First-principles data

MACE-MPA-0 (machine-learned potential) gives PtK₂RbO₄ (I-4m2, No. 119) a mean atomic volume of 20.0 A^3/atom.

PET-OMat-S (machine-learned potential) gives AuHfN (Pmmn, No. 59) (remark: doubtful) a mean atomic volume of 16.4 A^3/atom.

PBEsol gives BaFeSi3 (I4mm) a mean atomic volume of 17.8 A^3/atom.

PBEsol predicts that Ni2BiSbAs2 (P21) has a mean atomic volume of 18.3 A^3/atom.

SCAN+rVV10 gives BaMg2PtAg (Fmm2) a mean atomic volume of 23.7 A^3/atom.

PET-OMat-S (machine-learned potential) gives InAlW₂O₈ (P-3m1, No. 164) a mean atomic volume of 18.1 A^3/atom.

r2SCAN predicts that La5RuSn2 (Pbam) has a mean atomic volume of 31.9 A^3/atom.

r2SCAN predicts that OsCo₃V₄ (Im-3m, No. 229) has a mean atomic volume of 12.5 A^3/atom.

PET-OMat-S (machine-learned potential) gives ZrHfMgSrSb₄ (P-1, No. 2) a mean atomic volume of 28.2 A^3/atom.

PBEsol gives GeAs₅ (C2/m, No. 12) a mean atomic volume of 19.3 A^3/atom.

HSE06 gives Sc₄Y₃GdO₁₂ (Pm, No. 6) a mean atomic volume of 12.3 A^3/atom.

r2SCANh gives MoMgBa₂O₆ (Fm-3m, No. 225) a mean atomic volume of 13.2 A^3/atom.

Experimentally, NbTe2 (C2/m) has a volume of 26.20 Å³/atom (diffraction). r2SCAN+D3(BJ) predicts that 1T-NbTe2 (P-3m1) has a mean atomic volume of 26.9 A^3/atom.

Experimentally, Mo3Pt (Pm-3n) has a volume of 15.50 Å³/atom (diffraction). PBEsol predicts that A15 Mo3Pt (Pm-3n) has a mean atomic volume of 15.2 A^3/atom.

LDA gives Bi₄Mg₄Na₂KCs (I4mm, No. 107) a mean atomic volume of 31.8 A^3/atom.

r2SCAN gives Zn₄MgS₃Se₂ (I-4m2, No. 119) a mean atomic volume of 21.4 A^3/atom.

PBEsol predicts that Zn₂Se₃O (Pn-3m, No. 224) has a mean atomic volume of 17.8 A^3/atom.

PBEsol predicts that MgRuIn2 (Cmcm) has a mean atomic volume of 19.3 A^3/atom.

In the lab, ZnSrO2 (Pnma) shows a volume of 13.90 Å³/atom (diffraction). MACE-MPA-0 (machine-learned potential) gives ZnSrO₂ (Pnma, No. 62) a mean atomic volume of 14.3 A^3/atom.

r2SCAN gives Ge2STe (P21/m) a mean atomic volume of 25.2 A^3/atom.

HSE06 predicts that Bi₂MgCaCs₂ (P-4m2, No. 115) has a mean atomic volume of 42.2 A^3/atom.

r2SCAN gives FeMn₄Hf₅ (P4/mmm, No. 123) a mean atomic volume of 17.4 A^3/atom.

PBEsol gives IrLiRb₂H₆ (P-3m1, No. 164) a mean atomic volume of 15.0 A^3/atom.

HSE06+D3(BJ) predicts that VZr₂Se₆ (C2/m, No. 12) has a mean atomic volume of 23.1 A^3/atom.